DFT results

Crystal, Symmetry, System, lab value, Theory, Remark, Result
ordered In0.5Ga0.5P0.5As0.5, Pmm2, -, -, PBE0@PBE, -, calculated band gap 1.65 eV
ordered W0.5Mo0.5S2, -, freestanding sheet, -, LDA, -, calculated smallest direct gap 1.852 eV
NaBiO2, R-3m, -, -, r2SCAN, doubtful: it includes the strain energy of another functional's geometry, formation energy -1.19 eV per atom
yttrium silver telluride (YAgTe2), P-42_1m, -1% uniaxial strain along [110], -, PBEsol, -, calculated band gap 0.77 eV
Zn6S4SeTe, P3m1, -, -, PBEsol, -, volume 21.1 Å³ per atom
intermetallic TiMo2, Fmmm, +0.5% biaxial strain in the (010) plane, -, PBE, -, "density of states within about 0.2 eV of the Fermi level 1.070 states/eV per atom; mean Fermi velocity 4.479 10⁵ m/s; energy relative to the unstrained cell 0.837 meV/atom; mean in-plane stress, positive in tension 1.535 GPa"
Sb2Te3, R-3m, -, "volume 31.97 Å³/atom (302 K, diffraction)", vdW-DF-C09, -, volume 32.6 Å³ per atom
In3PAsSb, P3m1, -, -, PBE, -, formation energy -0.16 eV per atom